Calculated properties

LDA run on LaGeAs [I4̄m2] finished: volume = 23 Å³/atom
PBE run on MgSnSeTe [R3m] finished: volume = 27 Å³/atom
PBEsol run on zirconium titanium vanadium nitride ZrTiVN₃ [P3m1], (112̄0) biaxial strain, ε∥ = -3%, ε⊥ = 0 finished: mean distance to the nearest neighbour = 2.051 Å, shortest distance from Ti to its first shell of neighbours = 2.038 Å, longest distance from Ti to its first shell of neighbours = 2.097 Å
PBE run on zinc-blende AlP [F-43m], on the lattice of GaP finished: calculated band gap = 1.6 eV; vs experimental value: unstrained AlP (zincblende, F-43m): band gap = 2.52 eV (300 K, indirect)
PBE run on hexagonal gadolinium(III) oxide [P3̄m1], uniaxial [0001] strain of +2.4% finished: volume = 15 Å³/atom; vs experimental value: unstrained Gd2O3 (Ia-3): volume = 15.70 Å³/atom (diffraction)
PBE+D3(BJ) run on AlBN2 [P-3m1], at 0.5 GPa finished: volume = 12 Å³/atom
LAK run on Y3Al2InN6 [P31m] finished: hole mass (harmonic mean over directions) = 2.827 m_e
SevenNet-0 (machine-learned potential) run on yttrium scandium bismuth oxide Y₂ScBiO₆ [R3] (remark: without LO-TO splitting) finished: top optical phonon = 557 cm-1
GFN1-xTB (tight binding) run on NaAg4Br5 [C2/m], +1.6% biaxial strain in the (001) plane finished: energy relative to the unstrained cell = 1.752 meV/atom, mean in-plane stress, positive in tension = 0.703 GPa
PBEsol run on FeNi₂Sn₃ intermetallic [Cmmm] finished: density of states within about 0.2 eV of the Fermi level = 0.614 states/eV per atom
WC run on ZrTaC2 [Pmm2] finished: calculated band gap = 0.0 eV
PBEsol run on LiGa [Fd-3m] finished: lowest optical phonon at the zone centre (negative if imaginary) = 173.5 cm⁻¹
PBEsol run on copper zinc oxide CuZnO₂ [C2/m] finished: volume = 9 Å³/atom
PBE run on SnMoO₄F₂ [Pmmm], at 2 GPa finished: density of states within about 0.2 eV of the Fermi level = 0.236 states/eV per atom
PBEsol run on scandium gallium aluminum oxide Sc₂GaAlO₆ [Cm], ε_biax = +2.4% in the (100) plane finished: energy relative to the unstrained cell = 7.064 meV/atom, mean in-plane stress, positive in tension = 4.392 GPa
MACE-MPA-0 (machine-learned potential) run on molybdenum antimonide MoSb [Pm3̄m] finished: longitudinal speed of sound in a polycrystal = 5.305 km/s, transverse speed of sound in a polycrystal = 2.886 km/s, elastic Debye temperature = 365.1 K